When cubic SnHfO₃ is calculated with TPSS, the volume per atom is 14.0 A^3/atom.
We ran GFN1-xTB (tight binding) on trigonal GeSi₃C₄ (P3m1) (uniaxial [0001] strain of -0.75%) and found that its orientationally averaged effective hole mass (harmonic average) is 2.644 m_e, its E_strain is 0.801 meV atom⁻¹ and its uniaxial stress σ (positive in tension) is -3.014 GPa.
When fcc elemental antimony (Fm3̄m) is calculated with DFT (r2SCAN), the density of states within about 0.2 eV of the Fermi energy is 0.681 states/eV per atom and the mean Fermi velocity ⟨vF⟩ is 14.26 10⁵ m/s.
In experiments on MnSO4 (Cmcm), a = 5.267, b = 8.046, c = 6.848 Å (diffraction, on the paper's own axes). In experiments on MnSO4 (α, Cmcm), the density is 3.47 g/cm³ (X-ray density, from lattice constants). We ran DFT (r2SCAN) on MnSO4 (Cmcm) (spins ferromagnetic) and found that its unit cell dimension a is 5.280 Å, its unit cell dimension b is 8.050 Å, its calculated density is 3.480 g/cc and its average nearest-neighbour interatomic distance is 1.577 Å.
When monoclinic Mg₂InVO₆ (Cc) is calculated with PET-OMAD-S (machine-learned potential), the lowest zone-centre optic mode frequency (negative when imaginary) is 76.55 cm^-1.
We ran RPBE on rhombohedral MnPd (R3̄m) (remark: not the ground state; doubtful) and found that its mean Fermi velocity ⟨vF⟩ is 4.866 10⁵ m/s.
When monoclinic AlPS₂Te₂ (C2) ((001) biaxial strain, ε = +3%) is calculated with PBE+D3(BJ), the volume per atom is 29.0 A^3/atom.
When GaAl2 (I4/mmm) (at 5 GPa) is calculated with DFT (PBEsol), the unit cell dimension a is 2.839 Å, the calculated density is 4.415 g/cc, the average nearest-neighbour interatomic distance is 2.775 Å, the maximum first-shell bond length around gallium is 2.839 Å and the volumetric strain is -5.811 %.
When Ga2Al3BAs6 (P3m1) is calculated with DFT (r2SCAN), the calculated E_gap is 0.28 eV.
We ran DFT (PBE) on rhombohedral PbMg₃S₄ (R3m) and found that its calculated density is 3.288 g/cc, its average nearest-neighbour interatomic distance is 2.514 Å, its unit cell dimension a is 4.087 Å, its unit cell dimension c is 42.76 Å and its ⟨d⟩ from the Mg site to its 4 NNs is 2.480 Å.
When monoclinic GaAlP₂ (Cm) (+3% biaxial strain in (010), no Poisson relaxation) is calculated with MACE-MPA-0 (machine-learned potential), the E_strain is 23.64 meV atom⁻¹ and the average in-plane stress (tensile positive) is 5.719 GPa.
We ran AM05 on a sheet of MoS2 (+1.6% biaxial strain in its plane) and found that its lowest zone-centre optic mode frequency (negative when imaginary) is 282.6 cm^-1.
We ran DFT (PBE) on rhombohedral PbOsAs₂ (R3m) (4 GPa) and found that its calculated E_gap is 0.00 eV.
Measurements on Ti (Im-3m) find a density of 4.32 g/cm³ (β, high-temperature phase, measurement temperature unclear) and a = 3.307 Å (β (bcc), above 900 °C). When cubic Ti (titanium) (Im3̄m) is calculated with DFT (PBE), the calculated density is 4.603 g/cc, the average nearest-neighbour interatomic distance is 2.820 Å, the unit cell dimension a is 3.256 Å and the ⟨d⟩ from the Ti site to its 8 NNs is 2.820 Å.
When tetragonal Ti₂Pt₂SiGe (P4̄m2) is calculated with DFT (PBEsol), the second-order elastic constant C13 is 143.0 GPa, the second-order elastic constant C33 is 234.2 GPa, the second-order elastic constant C44 is 90.71 GPa, the Hill-averaged Poisson ratio is 0.325, the aggregate compressional wave velocity VP is 5.262 km s⁻¹ and the transverse sound velocity vt of the polycrystalline aggregate is 2.682 km s⁻¹.
When orthorhombic GaSBr (Pmmn) is calculated with DFT (r2SCAN), the calculated smallest direct gap is 1.782 eV.
When IrPt (C2/m) (at 8 GPa) is calculated with DFT (PBE), the volume per atom is 14.7 A^3/atom.
In experiments on Mo0.25W0.75S2 (alloy, P63/mmc), the optical gap is 1.9 eV (1 layer, reflectance contrast at room temperature). When orthorhombic W₃MoS₈ (Pmm2) is calculated with HSE06@PBE, the calculated smallest direct gap is 1.960 eV.
When tetragonal SnSiC₂ (P4̄m2) ((110) biaxial strain, ε = +3%) is calculated with DFT (PBE), the calculated smallest direct gap is 1.877 eV.
When cubic MoCo (Pm3̄m) is calculated with DFT (r2SCAN), the density of states within about 0.2 eV of the Fermi energy is 0.763 states/eV per atom, the mean Fermi velocity ⟨vF⟩ is 5.054 10⁵ m/s, the DOS spin polarization near EF is 17.72 %, the maximum local spin moment is 1.836 μ_B and the total-energy difference E − E_P4/mmm is 34.25 meV atom⁻¹.
We ran MACE-MPA-0 (machine-learned potential) on orthorhombic Pb₂LaNbO₆ (Pmm2) (uniaxial [001] strain of -3%) and found that its E_strain is 1.468 meV atom⁻¹ and its uniaxial stress σ (positive in tension) is -0.837 GPa.
We ran vdW-DF-cx on tetragonal ZnSnO₂ (P4mm) and found that its enthalpy of formation is -1.33 eV per atom.
When Ba2ZrTiO6 (P4/mmm) (+2% uniaxial strain along [001]) is calculated with rigid-ion Morse (force field), the volume per atom is 13.9 A^3/atom.
Experimentally, SiO2 (P3221) has a volume of 12.58 Å³/atom (298 K, diffraction). We ran PET-OMAD-S (machine-learned potential) on orthorhombic SiO₂ (silicon(IV) oxide) (Ima2) and found that its volume per atom is 18.2 A^3/atom.
When tetragonal SiTi₃Se₈ (P4̄m2) (1 GPa) is calculated with PET-OMat-S (machine-learned potential), the volume per atom is 21.6 A^3/atom.
When rhombohedral RuNiGe₄ (R3̄m) is calculated with DFT (r2SCAN), the density of states within about 0.2 eV of the Fermi energy is 0.425 states/eV per atom.
We ran DFT (LDA) on orthorhombic Pb₂OBr₂ (Cmmm) and found that its calculated E_gap is 0.97 eV.
When monoclinic Sb₂STe₂ (Cm) (1.5 GPa) is calculated with rev-vdW-DF2, the volume per atom is 28.6 A^3/atom.
As measured, InP (F-43m) has a volume of 25.41 Å³/atom (diffraction). We ran DFT (PBEsol) on wurtzite InP (P63mc) and found that its volume per atom is 25.3 A^3/atom.
Experimentally, Na2Cu2TeO6 (C2/m) has a = 5.706, b = 8.675, c = 5.938 Å (single crystal, single-crystal X-ray diffraction, on the paper's own axes). We ran DFT (PBEsol) on monoclinic Na₂Cu₂TeO₆ (C2/m) (uniaxial [001] strain of +1.5%) and found that its unit cell dimension a is 5.809 Å, its unit cell dimension b is 8.640 Å, its unit cell dimension c is 6.075 Å, its calculated density is 4.775 g/cc, its average nearest-neighbour interatomic distance is 2.011 Å and its shortest bond length from Cu to its first coordination sphere is 1.956 Å.
We ran DFT (PBE) on tetragonal Y₂ScInN₄ (I4̄m2) ((001) biaxial strain, ε = +4.5%) (remark: doubtful) and found that its orientationally averaged effective hole mass (harmonic average) is 0.355 m_e.
When trigonal VSnTe₄ (P3m1) is calculated with r2SCAN+rVV10, the density of states within about 0.2 eV of the Fermi energy is 0.636 states/eV per atom, the DOS spin polarization near EF is 54.47 % and the maximum local spin moment is 1.937 μ_B.